formula, symmetry, system, theory, remark, result, expt.
Mg4AgIn5, "P4/mmm, no. 123", "neutral Mg(In) (site 1 of 3), calculated in a cell of 40 atoms", r2SCAN+D3(BJ)-ATM, -, density of states within about 0.4 eV of the Fermi level 0.370 states/eV per atom, -
Ba2LaRuO6, "R-3, no. 148", "neutral V(O), calculated in a cell of 30 atoms", r2SCAN+D3(BJ), not the ground state, net spin moment of the cell 7 μB; largest spin moment on one atom 1.638 μB, -
(100)-oriented Hf2ZrN surface, "Cmmm, no. 65", 9.6 Å thick film, r2SCAN+SOC, -, surface energy 1.9 J/m2, -
Y2PdAuAl4, Amm2, "neutral Y-on-Al antisite (5-fold site), 32-atom cell", PBEsol, -, density of states within about 0.4 eV of the Fermi level 0.383 states/eV per atom, -
Zr4AuSnC2, "P-6m2, no. 187", "neutral V(Sn), calculated in a cell of 32 atoms", r2SCAN, -, density of states within about 0.4 eV of the Fermi level 0.621 states/eV per atom, -
delafossite silver aluminum oxide, "R-3m, no. 166", "Ga(Ag), 1 of 7 replaced", DSH, -, calculated widest gap near the Fermi level 2.330 eV; calculated gap between filled and empty levels 2.330 eV, "undoped AgAlO2 (R-3m): optical gap 3.6 eV (powder, diffuse reflectance)"
Y2ZrRh3, "P-3m1, no. 164", -, PBEsol, -, bulk modulus 134 GPa, -
Cd2HgO3, R-3m, -, SevenNet-l3i5 (machine-learned potential), -, energy of formation -0.8 eV/atom, -